Simulation summary

compound; symmetry; case; measured; theory; remark; electron effective mass [m_0]
LaBiAl2O6; P42/mcm; -3% biaxial strain in the (001) plane, other dimensions held; -; r2SCAN; -; 0.45
Ti2Si3C5; R3m; -2.4% biaxial strain in the (0001) plane; -; PBEsol; -; 0.71
Sr2InVO6; Fm-3m; -; -; PBEsol; -; 2.11
rhombohedral GaInZn3O6; R3m; uniaxial strain ∥ [0001]: +3%; unstrained GaInZn3O6 (R-3m): electron mass 0.2 m_e (Seebeck coefficient against carrier density); PW91; -; 0.16
orthorhombic GaB2N2P; Amm2; cell parameters taken from AlB2N2P; -; LDA; -; 0.33
trigonal PbSi5C6; P31m; -; -; PBE; doubtful; 0.77
monoclinic CsHSO4; P21/c; (100)-plane biaxial strain: -1.5%; -; PBE+D3(BJ); -; 0.48
monoclinic ordered Mg0.5Zn0.5WO4; P2; -; -; PBE+U; -; 1.73